DFT results

formula; space group; case; method; remark; result; measured
W5MoN6; P-6m2; -; PET-OMat-S (machine-learned potential); -; volume 10.3 Å³ per atom; -
HfZr2TaO8; No. 115; -; DFT-PBEsol; -; volume 10.8 Å³ per atom; -
ordered Ga0.5Al0.5N; No. 31; -2.4% uniaxial strain along [100]; WC; -; hole mass (harmonic mean over directions) 0.565 m_e; -
Pb2CGe; No. 156; -; DFT-PBEsol; -; "density 8.440 g/cm³; mean distance to the nearest neighbour 2.445 Å; lattice constant a 4.038 Å; lattice constant c 13.90 Å; mean distance from the Pb site to its first shell of neighbours 2.479 Å"; -
InScSe3; No. 194; -; MACE-MPA-0 (machine-learned potential); -; "elastic constant C44 18.61 GPa; Poisson's ratio (Hill average) 0.395"; -
LaAg2; No. 191; on the lattice of LaCu2; DFT-PBEsol; -; calculated band gap 0.00 eV; -
stannite-type Cu2HgSiTe4; -; -; DFT (LDA); -; formation energy 0.02 eV per atom; -
InAlO3; No. 160; -3% biaxial strain in the (11-20) plane, other dimensions held; r2SCAN+rVV10; -; calculated smallest direct gap 3.613 eV; -
GaPO4; I-4; -; PBE+D3(BJ)-ATM; -; volume 14.8 Å³ per atom; GaPO4 (P3121): volume 12.74 Å³/atom (293 K, diffraction)
FeGaO2I2; -; sheet; hybrid DFT (HSE06); doubtful: the k-points may have missed a band edge, or a crossing of bands; calculated band gap 1.66 eV; -
cubic SrHfO3; No. 221; at 3 GPa; PBE0@PBE; -; calculated smallest direct gap 6.562 eV; SrHfO3 (Pnma): band gap 6.1 eV (film, spectroscopic ellipsometry)
PbFe2O3; P21/m; -; DFT (r2SCAN); -; calculated gap between filled and empty bands at the mesh's k-points, which can be wider than the band gap (0 if under 0.1 eV) 1.35 eV; -
ordered W0.75Mo0.25O3; No. 25; +2.4% uniaxial strain along [010], other dimensions held; PBE0@PBE; -; calculated smallest direct gap 2.567 eV; -
La2ScAlO6; No. 123; at 2 GPa; MACE-MPA-0 (machine-learned potential); -; volume 12.2 Å³ per atom; -
Mn3GaN; No. 221; no spin; DFT-PBE; -; density of states within about 0.4 eV of the Fermi level 1.381 states/eV per atom; -
GeGaSb3Te7; No. 156; -; WC; -; density of states within about 0.4 eV of the Fermi level 0.284 states/eV per atom; -
WRu; No. 123; -; DFT-PBE; -; volume 15.0 Å³ per atom; -
Nb2CN; No. 123; -; PET-OMAD-S (machine-learned potential); -; energy relative to the P4/nmm order 5.089 meV/atom; -
Ba2BiNbO6; No. 87; -; HSE06@PBE; -; calculated smallest direct gap 3.556 eV; Ba2BiNbO6 (double perovskite, R-3): smallest direct gap 3.24 eV (film, UV-vis transmission and reflection)
InGa2P3; No. 119; +1.5% biaxial strain in the (110) plane; PET-OMat-S (machine-learned potential); -; volume 23.0 Å³ per atom; -
ordered Mo0.5W0.5S2; No. 187; -2% biaxial strain in the (0001) plane; GW (G0W0 from PBE); -; calculated band gap 1.34 eV; unstrained Mo0.5W0.5S2 (alloy, P63/mmc): band gap 1.4 eV (photoluminescence at ambient conditions)
Li2MgMn3O8; No. 166; -1.2% uniaxial strain along [0001]; DFT-PBEsol; -; "lattice constant a 5.717 Å; lattice constant c 14.33 Å; density 4.065 g/cm³; mean distance to the nearest neighbour 1.907 Å; shortest distance from Mn to its first shell of neighbours 1.887 Å; longest distance from Mn to its first shell of neighbours 1.937 Å"; -
Si2GeN4; No. 1; +0.5% uniaxial strain along [010]; DFT-PBEsol; without LO-TO splitting; highest zone-center phonon 998 cm⁻¹; -
PtIrGeSi; Pm; -; DFT-PBEsol; -; volume 15.1 Å³ per atom; -